Q: What does r²SCAN+rVV10 give for Y₂Mg₂Ru in No. 139?
A: The volume is 23.6 Å³ per atom.

Task: estimate the PBEsol result for alpha-lead tin tetrafluoride in No. 129 (window: 120 400).
Answer: highest vibration at Γ, without the longitudinal shift 425 cm⁻¹

Task: estimate the HSE06 result for TiMoB₂O₈ in No. 119.
Answer: theoretical band gap 2.87 eV

Q: What does isotropic Eliashberg theory in PBEsol give for TiBe₅ in No. 191?
A: The superconducting temperature by isotropic Eliashberg theory is 0.1 K.

Task: estimate the r²SCAN result for SrPdSi₃ in No. 107.
Answer: resistivity at 300 K 22.5 μΩ cm

Q: What does r²SCAN give for cadmium diarsenide in No. 98?
A: The electronic permittivity is 12.46.
Measurements on it find an electronic permittivity of 10 (high-frequency reflectivity).

Task: estimate the r²SCAN result for CuZr2Te4 in Fd-3m.
Answer: net magnetic moment 0.00 μB per atom

Q: What does r²SCAN give for strontium monoxide in No. 194?
A: The static dielectric constant is 14.9.
In the lab, SrO (Fm-3m) shows a static permittivity of 13.

Q: What does r²SCAN give for gudmundite (FeSbS)?
A: The volume is 16.4 Å³ per atom.
Experiment gives it a volume of 16.59 Å³/atom (diffraction).

Q: What does r²SCAN+rVV10 give for scandium monobismuthide in No. 194?
A: The formation energy is -0.86 eV per atom.

Task: estimate the PBE result for CsCl-type CuBe.
Answer: volume 9.8 Å³ per atom
In the lab, it shows a volume of 9.82 Å³/atom (diffraction).

Q: What does r²SCAN give for Mo6Be2C7 in R3m?
A: The net magnetic moment is 0.00 μB per atom.